First-principles data

1. La₂CoNiC [No. 123]: r²SCAN volume 19.8 Å³/atom
2. SrPtGe₃ [No. 107], (001)-plane biaxial strain: -1.5%: PET-OMat-S (machine-learned potential) volume 20.8 Å³/atom
3. ScMn₂Zn₄ [No. 139]: GGA-PBEsol (remark: not the ground state; doubtful: two programs disagree under PBEsol) volume 14.2 Å³/atom
4. AgCu₂MnSe₄ [No. 40]: MACE-MPA-0 (machine-learned potential) volume 23.1 Å³/atom
5. Al₄NbC₅ [No. 87]: HSE volume 10.0 Å³/atom
6. WC-type zirconium monotelluride, ε_[11̄00] = +3%, uniaxial: WC volume 23.6 Å³/atom; vs observed: unstrained ZrTe (P-6m2): volume 23.68 Å³/atom (diffraction)
7. C₂H₄S₂ [No. 33], 1.5 GPa: r2SCAN+D4 volume 12.2 Å³/atom
8. copper aluminum disulfide (CuAlS₂) [No. 166]: PBEsol+U volume 18.3 Å³/atom; vs observed: CuAlS2 (I-42d): volume 18.57 Å³/atom (diffraction)
9. Cd₆S₅Se [No. 160]: PET-MAD-S 1.6 (machine-learned potential) volume 25.9 Å³/atom
10. Ti₂MoCu [No. 225]: r²SCAN volume 14.9 Å³/atom
11. MnIrCoAl [No. 129]: GGA-PBEsol volume 12.5 Å³/atom
12. Mg₂ZrTiN₄ [No. 10]: SevenNet-0 (machine-learned potential) volume 11.0 Å³/atom